formula & symmetry & case & theory & remark & result & observed \\
\hline
Ti$_{2}$CSn MAX phase & P6$_{3}$/mmc, hexagonal & substitutional B on the C site (B$_\text{C}$), 12.5% B-doped, at a (0001) biaxial strain of +1.6% (ordered structure's axes) & DFT (PBEsol) & - & lattice constant a 3.190 Å; lattice constant c 13.56 Å; mean distance from the doped site to its 6 nearest neighbours 2.186 Å; change in volume per atom 0.326 % & - \\
CsRb3H4 & Pm-3m & K substituting for Cs, 1 in 4 & PET-OMat-S+D3(BJ) (machine-learned potential) & - & substitution energy -0.17 eV & - \\
Pt1 S2 Se2 Sn1 & P2/m, monoclinic & - & PET-OMat-S+D3(BJ) (machine-learned potential) & - & formation energy -0.47 eV per atom & - \\
MnP-type NiSi & Pnma & - & vdW-DF-cx & - & density of states within about 0.2 eV of the Fermi level 0.256 states/eV per atom & - \\
Be1 Si1 Zr1 & P6$_{3}$/mmc, hexagonal & (11$\bar{2}$0) facet, 9.3 Å thin film & DFT (LDA) & doubtful: it includes the strain energy of another functional's geometry & surface energy 2.82 J/m² & - \\
alpha-cristobalite GeO2 & P41212 & (001) surface, 7.3 Å film & PBE+D3(BJ) & - & ionization energy 7.84 eV & - \\
As2 Hf1 Mo1 & Imm2, orthorhombic & substitutional Se on the As site (Se$_\text{As}$) (next to 2 Hf and 4 Mo), sublattice concentration 1/18 & DFT (PBEsol) & - & substitution energy 0.05 eV & - \\
rhombohedral Bi2Se3 & R-3m & sheet, 3 layers & vdW-DF & - & ionization energy 5.57 eV & - \\
ordered RuGe$_{0.5}$Si$_{0.5}$ & P2$_{1}$, monoclinic & (001) facet, 9.7 Å thin film & DFT (PBE) & - & mean distance to the nearest neighbour 2.412 Å; distance between the film's outermost nuclei 8.719 Å; shortest distance between two atoms 2.336 Å & - \\
Al1 La2 O6 Sc1 & R$\bar{3}$, rhombohedral & - & vdW-DF-C09 & - & formation energy -3.76 eV per atom & - \\
As1 Fe2 I1 & P4mm, tetragonal & freestanding sheet, 2 monolayers & PBE+rVV10L & doubtful & work function 5.20 eV & - \\
ordered In$_{0.25}$Al$_{0.75}$As & Amm2, orthorhombic & - & DFT (PBEsol) & - & volume 24.1 Å³ per atom & - \\
GeSi3 & Pm & - & DFT (PBE) & - & computed widest gap near the Fermi level 0.502 eV; computed gap between filled and empty levels 0.502 eV & - \\
graphite (carbon) & P6$_{3}$/mmc, hexagonal & freestanding sheet, 3 monolayers & DFT (LDA) & doubtful & work function 4.45 eV & C (graphene, P63/mmc): work function 4.34 eV (monolayer, film) \\
Cr1 Fe2 & - & slab model of the (10$\bar{1}$0) surface, film thickness ~10 Å, {211}-oriented with respect to the parent cubic axes & DFT (PBE) & doubtful & work function 4.12 eV & - \\
Ge2 Pt3 & Cmcm, orthorhombic & (100) facet, 3.5 Å thin film & DFT (PBE) & - & mean distance to the nearest neighbour 2.402 Å; distance between the film's outermost nuclei 4.908 Å; shortest distance between two atoms 2.370 Å & - \\